We ran LDA on LiBaAs in P6̄m2, no. 187 (0.5 GPa) and found that its electron band mass is 0.12 m0.
When ZnO in F4̄3m, no. 216 (9 GPa) is calculated with PBEsol, the electron band mass is 0.13 m0. Experimentally, ZnO (P63mc) at ambient pressure has an electron mass of 0.24 m_e (298 K).
When YGaN₂ in I4̄2d, no. 122 is calculated with LDA, the electron band mass is 0.55 m0.
We ran PBE on ScAlN₂ in P4̄m2, no. 115 (at the lattice parameters of GaAlN₂) and found that its electron band mass is 0.57 m0.
We ran PBEsol on antifluorite Rb₂S in Fm3̄m, no. 225 (2 GPa) and found that its electron band mass is 0.33 m0.
We ran PBEsol on In₃AlN₄ in R3̄m, no. 166 and found that its electron band mass is 0.12 m0.
We ran r2SCAN on chalcopyrite-type LiPN₂ and found that its electron band mass is 0.44 m0.
When YScGaN₃ in P3m1, no. 156 is calculated with mBJ, the electron band mass is 0.46 m0.
When CdCl2-type CdBr2 in R-3m (+3% uniaxial strain along [11-20]) is calculated with LDA, the electron band mass is 0.23 m0.
When 2H-SnS₂ is calculated with LDA, the electron band mass is 0.36 m0.
When zinc-blende BeSe in F4̄3m, no. 216 (biaxial ε_∥ = -1.5%, (001) plane) is calculated with rSCAN, the electron band mass is 0.35 m0.
We ran PBE on ZnGa₂Se₄ in I4̄, no. 82 (at the lattice parameters of ZnGa₂S₄) and found that its electron band mass is 0.14 m0.
We ran rSCAN on rock-salt BaTe (uniaxially strained by +0.75% along [110]) (remark: doubtful) and found that its electron band mass is 0.37 m0.
We ran r2SCAN on hexagonal ZnS (-3% axial strain along [0001] at fixed cross-section) and found that its electron band mass is 0.20 m0. When unstrained ZnS (P63mc) is measured, the electron mass is 0.28 m_e (experimental value quoted from Madelung's 1992 compilation).
We ran PBEsol on rock-salt CaSe in Fm3̄m, no. 225 and found that its electron band mass is 0.37 m0.
When MgO in Fm-3m (-2.4% biaxial strain in the (111) plane) is calculated with PBEsol, the electron band mass is 0.36 m0.